Simulation summary

fluorite-type SrCl2 by mBEEF -> atomic volume 29.4 Å3/atom; vs experiment: volume = 28.30 Å³/atom (diffraction)
Ga3AlB3N7 (R3m) by PET-OMAD-S (machine-learned potential) -> C44 118.5 GPa, polycrystalline Poisson's ratio ν (Hill average) 0.285, theoretical Vickers hardness (H_v, empirical model) 17.61 GPa, longitudinal wave velocity of the polycrystalline aggregate 8.896 km s⁻¹, isotropic aggregate V_S 4.875 km s⁻¹, Debye characteristic temperature from elastic data 782.0 K
Mg4IrCu (I422), at 10 GPa by r2SCAN+SOC -> DOS near E_F (about ±0.2 eV) 0.190 states/eV per atom
YPd (Cmcm) by MS-PBEl -> DOS near E_F (about ±0.2 eV) 0.670 states/eV per atom, mean carrier speed at the Fermi energy 4.610 10⁵ m/s
Al3BN2P2 (P-4m2) by TASK (remark: doubtful) -> m_e* 0.36 m_0
NbTaCr (Imma) by MACE-MPA-0 (machine-learned potential) -> atomic volume 16.3 Å3/atom
ordered AgIn0.5Ga0.5SeTe (C2), +3% biaxial strain in the (001) plane, other dimensions held by r2SCAN+rVV10 -> computed minimum direct band gap 0.508 eV
ordered Hf0.5Zr1.5Pd (P4mm) by PET-OMat-S (machine-learned potential) -> atomic volume 20.0 Å3/atom
AlB2-type TiB2 (P6/mmm) by DFT-r2SCAN -> DOS near E_F (about ±0.4 eV) 0.128 states/eV per atom, arithmetic mean of the Voigt and Reuss shear moduli 267.2 GPa, Young's modulus (Voigt–Reuss–Hill average) 597.0 GPa, C11 678.7 GPa, C12 66.77 GPa, C13 101.2 GPa; vs experiment: shear modulus = 230 GPa (300 K), Young's modulus = 550 GPa (ceramic, hot-pressed), C11 = 690 GPa (single crystal), C12 = 48.98 GPa (single crystal, 300 K), C13 = 93 GPa (single crystal, dynamic resonance)
NiAgIn2 (P-3m1) by BEEF-vdW -> DOS near E_F (about ±0.4 eV) 0.518 states/eV per atom
Zr3Au6Fe2Co (C2/m) by DFT-PBEsol -> average of the 12 shortest interatomic distances from the Au site 2.830 Å
MgSc3Co2 (P4/mmm) by DFT-PBEsol (remark: doubtful: two programs disagree under PBEsol) -> net spin moment 0.12 μB per atom
WMn2Ga (Fm-3m) by WC -> net spin moment 0.24 μB per atom
BeCd2Zn5S8 (R3m) by DFT-r2SCAN -> lowest zone-center optical phonon frequency (negative if imaginary) 26.85 cm⁻¹, average lattice thermal conductivity at 300 K 6.761 W m⁻¹ K⁻¹, 300 K lattice thermal conductivity (LTC) transverse to the c axis 7.562 W m⁻¹ K⁻¹, lattice thermal conductivity parallel to c (300 K) 5.159 W m⁻¹ K⁻¹, lattice thermal conductivity (κ_xx + κ_yy + κ_zz)/3 at 300 K with one isotope per element 7.045 W m⁻¹ K⁻¹
Sr2GeO4 (Ama2), -3% biaxial strain in the (010) plane, other dimensions held by DFT-PBEsol (remark: without LO-TO splitting) -> maximum zone-center phonon frequency (no LO-TO splitting) 754 cm⁻¹
Ru2AgNi (P4mm) by MACE-MPA-0 (machine-learned potential) -> heat of formation 0.24 eV/atom
Sc4PN3 (Pm-3m) by HISS (remark: doubtful: the gap is so narrow that the bands may be inverted) -> m_e* 0.11 m_0
LaPt2Cu2 (P4/mmm) by MACE-MPA-0 (machine-learned potential) -> bulk modulus 104 GPa
CsMg4Bi3 (P4/mmm) by DFT-PBEsol -> heat of formation -0.38 eV/atom
CoInSi (P21/m) by MACE-MPA-0 (machine-learned potential) -> heat of formation -0.22 eV/atom
Ti3Cu4Sn2 (P-62m) by HSE12s -> computed bandgap energy 0.00 eV
Sc4In2GaN7 (R3m) by BEEF-vdW (remark: doubtful: it includes the strain energy of another functional's geometry) -> heat of formation -0.94 eV/atom
In4Al3P6As (R3m) by PET-OMAD-S (machine-learned potential) -> heat of formation -0.33 eV/atom
ordered ZrZnAl1.5In0.5 (Fmmm) by r2SCAN+SOC -> DOS near E_F (about ±0.4 eV) 0.242 states/eV per atom